We ran GGA-PBEsol on ScGaAlN3 in I4mm (biaxial ε_∥ = -1%, (001) plane) and found that its V/N is 10 A^3/atom. When WReSe4 in P-6m2 is calculated with rev-vdW-DF2, the V/N is 20 A^3/atom. When CaMgGe2Si2 in R3m (-4.5% strain applied along the [1-100] axis) is calculated with GGA-PBEsol, the V/N is 21 A^3/atom. When Cd2AsBr in P3m1 is calculated with MACE-MPA-0 (machine-learned potential), the V/N is 33 A^3/atom. We ran GGA-PBE on SmCo8NiGa2 in I41/amd and found that its V/N is 13 A^3/atom. We ran LDA on L12 Ni3Pt and found that its V/N is 11 A^3/atom. When Pt3Cd3ZnSn in Pmm2 is calculated with PET-OMat-S (machine-learned potential), the V/N is 18 A^3/atom. When La2Au2SnAs in P-6m2 is calculated with CHGNet 0.3.0 (machine-learned potential), the V/N is 25 A^3/atom. When ordered Zr0.25Ti0.75Si in Pm (-3% strain applied along the [010] axis) is calculated with MACE-MPA-0 (machine-learned potential), the V/N is 15 A^3/atom. When ordered Ga0.5Al0.5P in P-4m2 (biaxial ε_∥ = +0.5%, (001) plane) is calculated with GGA-PBE, the V/N is 21 A^3/atom. When Nb2Se5 in I4/mmm is calculated with r²SCAN, the V/N is 40 A^3/atom. We ran GGA-PBE on rock-salt ZrS in Fm-3m and found that its V/N is 18 A^3/atom. Measurements on ZrS (P4/nmm) find a volume of 19.88 Å³/atom (diffraction).